First-principles data

We ran DFT (r2SCAN) on a (100) slab of Cd1 Cu2 S3 Sn1 Te1 (space group Cm, no. 8) (remark: may be polar) and found that its specific surface energy is 0.4 J/m^2.
We ran DFT (r2SCAN) on Zr₃MoN₆ (zirconium molybdenum nitride) (space group Cmc2₁, no. 36) and found that its density ρ is 6.06 g/cm³, its formation energy with respect to competing phases is 20 meV per atom and its E_coh is 6.51 eV per atom.
When Hf₃SnO₈ (hafnium tin oxide) (space group P1, no. 1) is calculated with PBEsol, quasi-harmonic to first order, the PBEsol thermal expansion coefficient of lattice parameter c at T = 300 K is 8.9 ppm/K. Experiment gives Hf3SnO8 (alloy, Pbcn) a linear thermal expansion coefficient of 4 10⁻⁶/K (303 to 1073 K, approximate mean over 30 to 800 degC).
We ran hybrid DFT (HSE06) on As4 Ga4 S1 Zn1 (space group R3m, no. 160) and found that its electron Fermi-surface complexity factor calculated with the HSE06 hybrid functional is 0.9, its minimum eigenvalue of the electron effective mass tensor at the HSE06 level is 0.09 m_e, its largest principal electron effective mass (HSE06) is 0.10 m_e, its smallest HSE06 direct gap between the first and second conduction bands near the band edge is 0.18 eV, its assured electron Fermi-surface complexity factor Nv*K* at the HSE06 level is 0.9 and its assured DOS mass md* for electrons from HSE06 is 0.09 m_e.
When O7 Se1 W1 Zn2 (space group P2₁, no. 4) (temperature: 300) is calculated with Boltzmann equation in the hybrid HSE06, the mean phonon thermal conductivity at 300 K from Boltzmann transport with the HSE06 hybrid functional is 0.99 W/m-K, the lattice thermal conductivity along the least conductive direction at 300 K (BTE, HSE06) is 0.80 W/m-K, the max-to-min anisotropy ratio of the phonon thermal conductivity at 300 K from HSE06 BTE calculations is 1.62, the phonon ⟨Γ/ω⟩ at 300 K (HSE06, BTE) is 5.26 % and the fractional contribution of the wave-like channel to κph at T = 300 K (BTE, HSE06 force constants) is 34.80 %.
When As4 Be1 Mg1 Si2 (space group I4̄, no. 82) (temperature: 900, bands: hse06, carriers: holes, doping: 19) is calculated with r2SCAN's bands fitted to HSE06's (without spin-orbit coupling), the electronic gap of the bands employed (HSE06 hybrid functional) is 1.78 eV.
When chalcopyrite ZnSiAs2 (space group I-42d) (carriers: electrons, per-atom: 0.05) is calculated with DFT (r2SCAN), the r2SCAN superconducting transition temperature at a doping of 0.05 electrons per atom is 1.0 K, the anisotropic Tc at a doping of 0.05 electrons per atom (r2SCAN) is 1.1 K, the electron-phonon coupling strength calculated with r2SCAN for 0.05 added electrons per atom is 0.44 and the logarithmic moment ω_log of the r2SCAN Eliashberg spectral function at a doping level of 0.05 e⁻/atom is 16.1 meV.
When TlMn2Cl6 (space group P-31m) is calculated with r2SCAN+U+rVV10, the ΔHf is -1.4 eV per atom.
We ran DFT (r2SCAN) on hexagonal InGaO3 (space group P63/mmc) (no spin) and found that its density ρ is 6.71 g/cm³ and its E_coh is 4.72 eV per atom.
We ran QSGW with the vertex on Hf1 O1 S1 (space group P2₁3, no. 198) and found that its QP energy gap at the vertex-corrected QSGW level is 4.56 eV and its lowest direct QP bandgap (QSGW incl. vertex correction) is 5.29 eV.
When a (211) slab of Hf₃ZrO (hafnium zirconium oxide) (space group P1̄, no. 2) is calculated with DFT (r2SCAN), the specific surface energy is 2.2 J/m^2.
We ran r2SCAN+rVV10 on Ag2 Ge1 Hg1 Se3 Te1 (space group P1, no. 1) and found that its density ρ is 6.67 g/cm³, its formation energy with respect to competing phases is 20 meV per atom and its E_coh is 2.91 eV per atom.